Simulation summary

r2SCAN predicts that the (112) surface of CuGaTe2 (space group P-4m2) has a surface energy of 0.36 J m⁻².
r2SCAN predicts that Hf3Ir (space group I-42m) (remark: the magnetic order is undecided) has a maximum local moment m_max of 0.09 μ_B, a saturation magnetization of 0.03 T, an absolute DOS spin polarization at EF of 6 % and an E(lowest non-FM order) − E(FM) of 3 meV per magnetic atom.
r2SCAN predicts that Bi2OS2 (space group P4/nmm) (temperature: 300, carriers: holes, doping: 19) has an AMSET hole mobility along the second-best axis at room temperature of 195 cm² V⁻¹ s⁻¹, a ratio of POP to total scattering rate for holes in the pristine crystal at room temperature of 93 %, a polar optical phonon scattering rate of holes in the pure crystal at room temperature of 62.6 per ps, an AMSET carrier mobility at a p-type doping level of 10¹⁹ cm⁻³ and T = 300 K of 112 cm² V⁻¹ s⁻¹, an AMSET electrical conductivity at room temperature for a hole concentration of 10¹⁹ cm⁻³ of 180 S/cm and a p-type PF_max (AMSET, best axis, 300 K) of 22.0 μW/(cm K²).
r2SCAN gives Na3GeTe3 (space group P2_1/c) a calculated band-gap energy of 1.66 eV.
r²SCAN+rVV10 gives ordered ZnSiSb0.5As1.5 (space group C2) a ΔEf of -0.18 eV atom⁻¹.
r²SCAN+rVV10 gives the orthorhombic perovskite calcium hafnate (010) surface a surface energy of 1.58 J m⁻².
r2SCAN gives V6CrSi (space group Pm-3) a volume per atom of 12.9 Å^3/atom.
r²SCAN+U predicts that Ca2Mn3O8 (space group C2/m) (temperature: 300) has a four-phonon contribution to the total scattering rate of heat-carrying phonons at room temperature (BTE, r2SCAN+U) of 2.6 % and a thermal-conductivity-weighted median phonon mean free path Λ50 at room temperature (Boltzmann transport, r2SCAN with Hubbard U) of 65.4 nm.
r2SCAN predicts that NbP (niobium phosphide) (space group I4_1md) has a volumetric mass density of 6.44 g/cm3, an energy above the convex hull of competing phases of -166 meV per atom, a cohesive energy Ec of 6.02 eV atom⁻¹ and a Fermi-level density of states of 0.05 per eV per atom. Experiment gives it a density of 6.5 g/cm³ (tetragonal, 298 K).
vdW-DF3-opt2 predicts that Cd2SiTe4 (space group I-42m) has a ΔEf of -0.20 eV atom⁻¹.
r2SCAN predicts that high-temperature clinoenstatite (MgSiO3) (space group C2/c) has a r2SCAN electronic dielectric constant of 2.68. As measured, MgSiO3 (Pbca) has an electronic permittivity of 2.76 (along a, 60 K, polarised infrared reflectance).
r2SCAN predicts that the LuMn6AlGe5 (10-11) surface (space group P6mm) has a surface energy of 1.41 J m⁻².